First-principles data

Ga3As2Sb in I-4m2 by PW91 -> computed band gap 0.00 eV
Zr2MoRu3Si3 (zirconium molybdenum ruthenium silicide) in Amm2 by rSCAN -> computed band gap 0.00 eV
LiBe2PbGe (lithium beryllium lead germanide) in P4/nmm by r²SCAN -> computed band gap 0.00 eV
Pd4Co2Si3 in Amm2, no spin by r²SCAN -> computed band gap 0.00 eV
diamond (C) by GGA-PBE -> computed band gap 4.16 eV; vs lab value: band gap 5.4 eV (diamond, 298 K)
VSnSe4 (vanadium tin selenide) in P-3m1 by r2SCAN+rVV10 -> computed band gap 0.00 eV
ordered W0.5Mo0.5S0.5Te1.5 in P3m1 by GW (G0W0 from PBE) -> computed band gap 0.78 eV
InGa2AsBi2 in Cm by r²SCAN -> computed band gap 0.00 eV
CuAu-ordered Ga0.5Al0.5As, (001) in-plane biaxial strain of -2% by HSE06@PBE (remark: doubtful: the step to a band edge, which was taken from another method's bands, may not hold here) -> computed band gap 1.62 eV
antiperovskite La3AlC, under +2.4% shear between [110] and [001] by LDA -> computed band gap 0.00 eV
PbSnSTe in Pmm2, (001) in-plane biaxial strain of -0.5% by GGA-PBE -> computed band gap 0.00 eV
AgCu3Ni2Sn2 intermetallic in Amm2, P = 16 GPa by LDA -> computed band gap 0.00 eV
LuNbO4 (lutetium niobium oxide) in Pmc21 by HSE06@PBE -> computed band gap 5.11 eV
WSe3 (tungsten selenide) in P4/mbm, (001) in-plane biaxial strain of -1.5% by GFN1-xTB (tight binding) (remark: doubtful: it relaxed to a cell whose proportions differ from the given one's by over 8%) -> computed band gap 0.45 eV
ScInAlN3 (scandium indium aluminum nitride) in P3m1, +1.5% [11-20] uniaxial strain, lateral dimensions fixed by HSE -> computed band gap 2.45 eV
Ba3ZrTi2O9 (barium zirconium titanium oxide) in P4mm, (001) in-plane biaxial strain of +2.25% by HSE -> computed band gap 3.05 eV
L12 Fe3Au by GGA-PBE -> computed band gap 0.00 eV
Bi2O3 (bismuth oxide) in Fd-3m by HSE06@PBE -> computed band gap 3.88 eV; vs lab value: Bi2O3 (monoclinic alpha (JCPDS 71-2274), P21/c): band gap 2.79 eV (powder, UV-vis diffuse reflectance)
ordered Cd0.375Hg0.375Zn0.25Se in Cmm2 by LDA (remark: doubtful: the gap is so narrow that the bands may be crossed or inverted) -> computed band gap 0.09 eV
Co5CuSn6 in P-3m1 by WC -> computed band gap 0.00 eV
K2Na2OCl2 in I4/mmm by HSE06@PBE -> computed band gap 2.71 eV
Sn2SSe3 in P-3m1, at 1 GPa by HSE06@PBE (remark: doubtful: the k-points may have missed a band edge, or a crossing of bands) -> computed band gap 1.27 eV
ordered In0.5Al0.5P in R3m, (0001) in-plane biaxial strain of -2% by HSE03 -> computed band gap 1.51 eV; vs lab value: In0.5Al0.5P (zincblende random alloy, F-43m): smallest direct gap 2.6 eV (film, low-temperature optical absorption)
ZrSi2O6 in C222, uniaxial strain ε = -1% along [010] by LDA -> computed band gap 4.92 eV